DFT results

r2SCAN+U run on spinel cobalt rhodite finished: maximum on-site magnetic moment = 2.48 μB, spontaneous magnetization = 0.00 T, FM stabilisation energy against the most favourable competing order = -6 meV per magnetic atom [measured: ordered moment = 3.11 μB (cubic spinel, for Co, 4 K, neutron powder diffraction)]
r2SCAN+U run on mcconnellite (cuprous chromite) finished: maximum on-site magnetic moment = 2.44 μB, spontaneous magnetization = 0.00 T, FM stabilisation energy against the most favourable competing order = -7 meV per magnetic atom [measured: ordered moment = 2.8 μB (for Cr, give or take 0.2, the largest moment of an elliptical helix, at 5 K, by neutron diffraction, on a single crystal)]